First-principles data

We ran PBEsol on In3AlP3As in Cm (on the lattice of In3AlP3Sb) and found that its lowest zone-center optical phonon frequency (negative if imaginary) is 52.37 1/cm.

We ran HSE06 on CuMg3Zn2 in Amm2 (remark: without LO-TO splitting) and found that its top zone-centre optical mode is 281 1/cm.

Experiment gives CdS (F-43m) a highest zone-centre phonon of 246 cm⁻¹ (film, 4.1 nm, 100 K, in situ resonant Raman). When rock salt cadmium(II) sulfide in Fm-3m (+1% biaxial strain in the (110) plane) is calculated with PBEsol (remark: without LO-TO splitting), the top zone-centre optical mode is 145 1/cm.

When Ga2Ir in Fm-3m is calculated with LDA, the ΔEf is -0.37 eV/atom.

When Na2MgGeTe4 in I-42m is calculated with r²SCAN, the directionally averaged hole effective mass (harmonic mean) is 0.698 m0.

We ran PBEsol on ordered Mg0.2Zn0.8S in I-4 (remark: without LO-TO splitting) and found that its top zone-centre optical mode is 359 1/cm.

When Ga2CuLiSe2S2 in C2 is calculated with HSE06, the V/N is 20.8 Å^3/atom.

When Al3BP3As in Pmm2 is calculated with PET-OMat-S (machine-learned potential), the lowest zone-center optical phonon frequency (negative if imaginary) is 90.66 1/cm, the average lattice thermal conductivity at 300 K is 29.38 W/mK and the orientation-averaged phonon thermal conductivity at 300 K for isotopically pure material is 29.47 W/mK.

Experiment gives GaTe (C2/m) a formation enthalpy of -78.8 kJ/mol (298 K, calorimetry). When monoclinic gallium(II) telluride is calculated with r2SCAN+rVV10 (remark: doubtful: it includes the strain energy of another functional's geometry), the ΔEf is -0.41 eV/atom.

We ran r2SCAN+rVV10 on V2ZrCN2 in Imm2 (on the lattice of ZrNb2CN2) and found that its calculated bandgap is 0.00 eV.

When CaCu2SiO4 in I-42m is calculated with r²SCAN (remark: without LO-TO splitting), the top zone-centre optical mode is 881 1/cm.

We ran SOGGA on Cs4Ca2MgZnAs4 in I-42m and found that its calculated bandgap is 1.04 eV.

When HgTlBiSnBr4 in Cm is calculated with SG4 (remark: doubtful: it relaxed to a cell whose proportions differ from the given one's by over 8%), the V/N is 35.7 Å^3/atom.

When K2HSCl in P2_1/m (on the lattice of K2HSBr) is calculated with r2SCANh, the calculated smallest direct gap is 4.574 eV.

When Pb4RuP4 in P1 is calculated with MACE-MPA-0 (machine-learned potential), the V/N is 24.9 Å^3/atom.

We ran PBEsol on BaPdPbSi2 in I4mm and found that its lowest zone-center optical phonon frequency (negative if imaginary) is 62.60 1/cm.

We ran HSE06 on YLiSe2 in P-3m1 and found that its ΔEf is -1.90 eV/atom.

When WTa3O6 in R3 is calculated with PBEsol, the V/N is 11.1 Å^3/atom.

When PdIn in P6_3/mmc is calculated with HSE06 (remark: without LO-TO splitting), the top zone-centre optical mode is 186 1/cm.

We ran HSE06 on TlFrIBr in P2/m and found that its electron effective mass m* is 0.43 m0.

When In4AlP2Sb3 in R3m is calculated with BEEF-vdW, the V/N is 31.6 Å^3/atom.

We ran BEEF-vdW on Cd2Zn2S3Se in Cmm2 (+1.2% uniaxial strain along [010]) and found that its V/N is 24.4 Å^3/atom.

When SnSiGe2 in Pmc21 is calculated with PBEsol+SOC, the V/N is 24.8 Å^3/atom.

When VHf3P4 in P3m1 is calculated with HISS (remark: doubtful), the maximum spin magnetic moment on a single atom is 2.382 Bohr magnetons.